Calculated properties

formula, space group, system, theory, remark, result, lab value
orthorhombic MgSc5Cu3Ni3, #44, -, r²SCAN, -, DOS near EF (about ±0.4 eV) 0.625 states/eV per atom; ΔE_mix vs. Immm MgSc5Cu6 and Immm MgSc5Ni6 1.050 meV/atom, -
Y3Ga2SnGe, Cm, -, AM05, -, DOS near EF (about ±0.4 eV) 0.582 states/eV per atom, -
TiAlN, I-4m2, "Cr substituting for Ti, 1 in 10", HSE06, -, DOS near EF (about ±0.4 eV) 0.268 states/eV per atom; spin polarization P close to the Fermi level 6.83 %; total magnetic moment per cell 0.725 μB; maximum site-projected spin moment 2.804 μB, -
monoclinic Sc4CrCuC4, #8, -, PBEsol, "doubtful: the average over energy may be far from the value at the Fermi level itself, and can even change the other way", DOS near EF (about ±0.4 eV) 0.434 states/eV per atom, -
NiAs-type AlAs, #194, "oxygen dopant on an arsenic site, 1 in 18", HISS, -, DOS near EF (about ±0.4 eV) 0.070 states/eV per atom, -
trigonal W2TiSiC4, #156, "germanium dopant on a carbon site (next to 4 W), 1 in 16", PBEsol, "doubtful: the average over energy may be far from the value at the Fermi level itself, and can even change the other way", DOS near EF (about ±0.4 eV) 0.486 states/eV per atom, -
tetragonal Ca2Ni3GaGe4, #115, "neutral vacant nickel site (5-fold site), 30-atom cell", r²SCAN, -, DOS near EF (about ±0.4 eV) 0.425 states/eV per atom, -
Ru2PtCuAl2, P4/mmm, "Pd substituting for Pt, 1 in 4", r²SCAN+SOC, -, DOS near EF (about ±0.4 eV) 0.788 states/eV per atom, -
Co3Pd3HfGe4, Pm, -, r²SCAN, -, DOS near EF (about ±0.4 eV) 0.549 states/eV per atom; ΔE_mix vs. P-6m2 Co6HfGe4 and P-6m2 Pd6HfGe4 50.95 meV/atom, -
tetragonal Ca2Au3InAl4, #115, -, WC, -, DOS near EF (about ±0.4 eV) 0.400 states/eV per atom, -
6H-BaRuO3, -, "rubidium dopant on a barium site (site 1 of 2), 1 in 6", r²SCAN+rVV10, -, DOS near EF (about ±0.4 eV) 0.641 states/eV per atom, -
rhombohedral Ti2NAs, #160, -, PBEsol, -, DOS near EF (about ±0.4 eV) 0.307 states/eV per atom, -
rhombohedral Y2Ni7, #166, -, PBEsol, -, DOS near EF (about ±0.4 eV) 1.024 states/eV per atom; spin polarization P close to the Fermi level -15.44 %; maximum site-projected spin moment 0.292 μB, "ordered moment = 0.06 μB (polycrystal, for Ni, 4 K, SQUID magnetisation at 50 kOe)"
rhombohedral HfZr2MoC4, #160, -, PBEsol, -, DOS near EF (about ±0.4 eV) 0.262 states/eV per atom, -
Nb4AlC3, P63/mmc, "Sn substituting for Al, 25% Sn", PBEsol, -, DOS near EF (about ±0.4 eV) 0.331 states/eV per atom, -
orthorhombic CaIrInGa2Al, #51, "sodium dopant on a calcium site, 1 in 4", PBEsol, -, DOS near EF (about ±0.4 eV) 0.294 states/eV per atom, -
rhombohedral Pt3Ni4, #160, "palladium dopant on a nickel site (site 2 of 4), 25% Pd", r²SCAN, -, DOS near EF (about ±0.4 eV) 0.848 states/eV per atom; spin polarization P close to the Fermi level -48.79 %; total magnetic moment per cell 3.878 μB; maximum site-projected spin moment 1.138 μB, -
orthorhombic FeIr5, #65, -, r²SCAN, -, DOS near EF (about ±0.4 eV) 0.900 states/eV per atom; maximum site-projected spin moment 3.242 μB, -
ScVPd14, P4/mmm, -, r²SCAN, -, DOS near EF (about ±0.4 eV) 1.070 states/eV per atom; spin polarization P close to the Fermi level 16.85 %; maximum site-projected spin moment 1.705 μB, -
orthorhombic MnFe3Co3, #42, "platinum dopant on an iron site (site 1 of 3), 16.7% Pt", PBEsol, -, DOS near EF (about ±0.4 eV) 1.173 states/eV per atom; spin polarization P close to the Fermi level -16.47 %; total magnetic moment per cell 25.26 μB; maximum site-projected spin moment 2.633 μB, -
trigonal PdBiSe, #156, "neutral vacant selenium site, 27-atom cell", r²SCAN, -, DOS near EF (about ±0.4 eV) 0.402 states/eV per atom, -
orthorhombic Pt4NiAl2Co3, #38, -, AM05, -, DOS near EF (about ±0.4 eV) 1.059 states/eV per atom; spin polarization P close to the Fermi level -58.28 %; maximum site-projected spin moment 1.736 μB, -
monoclinic NiPd2Si4, #12, -, PBEsol, -, DOS near EF (about ±0.4 eV) 0.314 states/eV per atom; ΔE_mix vs. C2/m Pd3Si4 and C2/m Ni3Si4 3.421 meV/atom, -
monoclinic ZrSn3S6Te2, #8, "chlorine dopant on a sulfur site (site 2 of 4), 1 in 12", TASK, -, DOS near EF (about ±0.4 eV) 0.205 states/eV per atom, -
tetragonal Pb2ZnReO6, #87, -, WC, -, DOS near EF (about ±0.4 eV) 0.427 states/eV per atom; spin polarization P close to the Fermi level 17.27 %; maximum site-projected spin moment 0.311 μB, -
orthorhombic CaNi2Ga2, #69, -, HSE06, -, DOS near EF (about ±0.4 eV) 0.392 states/eV per atom, -
Ge4SiC, I-4m2, "Sb substituting for Ge (next to 2 C and 2 Ge), 1 in 20", GFN1-xTB (tight binding), -, DOS near EF (about ±0.4 eV) 0.238 states/eV per atom, -
tetragonal Rh2NiGa3, #123, -, HSE06, -, DOS near EF (about ±0.4 eV) 0.293 states/eV per atom, -
SrMg4Ge3, P4/mmm, "neutral Mg vacancy, 32-atom cell", r²SCAN, -, DOS near EF (about ±0.4 eV) 0.202 states/eV per atom, -
Ta2V2GeSi, P4mm, "In substituting for Ge, 1 in 4", SOGGA, -, DOS near EF (about ±0.4 eV) 0.546 states/eV per atom, -
hexagonal CrRu3, #194, -, PBEsol, -, DOS near EF (about ±0.4 eV) 1.036 states/eV per atom, -
tetragonal PtNi2Cu3Al6, #107, "indium dopant on an aluminum site (next to 6 Al, 2 Cu, 4 Ni and 2 Pt), 16.7% In", LDA, -, DOS near EF (about ±0.4 eV) 0.279 states/eV per atom, -